Simulation summary

GGA-PBE gives Ba<sub>2</sub>ZrTiO<sub>6</sub> (P4/mmm) (remark: doubtful: it includes the strain energy of another functional's geometry) a formation enthalpy of -3.2 eV/atom.
MACE-MPA-0 (machine-learned potential) gives WVC2 (Pmm2) (+3% biaxial strain in the (001) plane) an energy relative to the unstrained structure of 39.49 meV atom⁻¹ and an average in-plane stress (tensile positive) of 20.57 GPa.
PET-MAD-S 1.6 (machine-learned potential) predicts that RbGaCuAs<sub>2</sub> (P-4m2) has an average volume per atom of 26 Å^3/atom.
BLYP+D3 gives CsCuCl<sub>3</sub> (C222<sub>1</sub>) ((001) biaxial strain, ε = +0.5%) (remark: doubtful: the gap is so narrow that the bands may be inverted) an average electron effective mass of 3.46 m_0.
In experiments on BN (hexagonal (h-BN), P63/mmc), the smallest direct gap is 6.4 eV (film, 300 K, photocurrent spectroscopy). GGA-PBE gives cubic BN (pressurized to 1.5 GPa) a calculated lowest direct band-gap energy E<sub>dir</sub> of 8.797 eV.
GGA-PBEsol gives KAsO<sub>2</sub> (Pbcm) (+2% (100) biaxial strain, out-of-plane dimension fixed) a calculated E<sub>g</sub> of 3.8 eV.
GGA-PBE predicts that Ru2PtNiGe4 (Pm) (+0.8% biaxial strain in the (001) plane) has an a-axis length of 5.748 Å, a b-axis lattice constant of 3.285 Å, a c of 6.462 Å, a mass per unit volume of 10.16 g/cc, a mean nearest-neighbour distance of 2.456 Å and a shortest bond length from Ge to its first coordination sphere of 2.413 Å.
GGA-PBEsol predicts that Ca<sub>2</sub>SiN<sub>2</sub>Cl<sub>2</sub> (C2/m) (pressurized to 2 GPa) has an average volume per atom of 18 Å^3/atom.
PBE+D3(BJ) predicts that orthorhombic SiS2 (Ibam) (-2.25% uniaxial strain along [010]) has a distance from Si to its farthest first-shell neighbor of 2.140 Å and a ⟨ε<sub>⊥</sub>⟩ of 0.917 %.
GGA-PBEsol gives AuBi2 (Fm-3m) (on the lattice of AuIn2) a calculated E<sub>g</sub> of 0.0 eV.
GGA-PBE predicts that ZnPdO2 (Pmna) has an average electron effective mass of 0.51 m_0.
GGA-PBEsol gives HgZn<sub>2</sub>Sn (F-43m) (pressurized to 3 GPa) (remark: doubtful) a density of states within about 0.2 eV of the Fermi energy of 0.362 states/eV per atom.
PBE+D3 gives GeSSe (P3m1) (uniaxial strain ε = -0.5% along [1-100]) an average volume per atom of 22 Å^3/atom.
Experiment gives AgCNS (C2/c) a highest zone-centre phonon of 2150 cm⁻¹ (powder, Raman). GGA-PBE gives AgCNS (P63mc) (remark: without LO-TO splitting) a top zone-centre optical mode of 2165 cm-1.
GGA-PBEsol gives CrO<sub>2</sub> (P4<sub>2</sub>nm) (remark: not the ground state) a density of states within about 0.4 eV of the Fermi energy of 0.556 states/eV per atom and a highest spin moment of any atom of 1.755 Bohr magnetons.
GGA-PBEsol predicts that TaV<sub>2</sub>W<sub>3</sub> (Cmmm) has a formation enthalpy of -0.1 eV/atom.